Benchmark for Nd(C4H10O4)Cl3·6H2O (P-1)

Volume
- calculated, r2SCAN+rVV10: 9.26 Å³/atom
- calculated, r2SCAN+D4: 9.37 Å³/atom
- lab: 9.65 Å³/atom (293 K, diffraction)